First-principles data

formula, symmetry, expt., method, cell volume per atom [Å3/atom]
Sr2PdPt4Si3, "P-4m2, tetragonal", -, r2SCAN, 18.8
LiEuAs, "Pnma, orthorhombic", -, r2SCAN, 21.9
MnFeTi(PO4)3, "R3c, rhombohedral", -, r2SCAN+U, 12.3
WMoTeSe2S, "P3m1, trigonal", -, r2SCAN+rVV10, 21.1
Ca4Mg3Al, "P4/mmm, tetragonal", -, r2SCAN, 29.7
Ba9Sr2Ca, P4/mmm, -, r2SCAN, 63.4
CdMnInCl5, "C2/c, monoclinic", -, r2SCAN+U+rVV10, 27.4
Cs2SrMgAs2, "P-4m2, tetragonal", -, r2SCAN+rVV10, 35.3
Sc2CuGa, "P4/mmm, tetragonal", -, r2SCAN, 17.9
TaNb14Ge, "P4/mmm, tetragonal", -, r2SCAN, 17.9
Mo2Co3Ga, "P6_3/mmc, hexagonal", -, r2SCAN, 12.8
NpO3F2, C2/m, -, r2SCAN+rVV10, 16.5
RbKNbCl6, P-31c, -, r2SCAN+rVV10, 32.1
YHfFe4, "F-43m, cubic", -, r2SCAN, 15.5
Mn3RhSe6, "R3, rhombohedral", -, r2SCAN, 20.5
Ir2MoGa, P4/mmm, -, r2SCAN, 14.3
Cs2RbKBr4, P2/m, -, r2SCAN+rVV10, 42.1
RbEuI3, Cmcm, -, r2SCAN+rVV10, 43.4
C18H12ClN2O2Rh, "P-1, triclinic", -, r2SCAN+rVV10, 11.2
BaBPO5, P3221, volume 12.75 Å³/atom (diffraction), r2SCAN, 12.9
Pd5Sn, Cmme, -, r2SCAN, 15.6
TaCrGa, "Imma, orthorhombic", -, r2SCAN, 14.8
Th2Au, "I4/mcm, tetragonal", volume 27.79 Å³/atom (diffraction), r2SCAN, 28.0
Tl2AgBr3Cl, "Amm2, orthorhombic", -, r2SCAN+rVV10, 32.7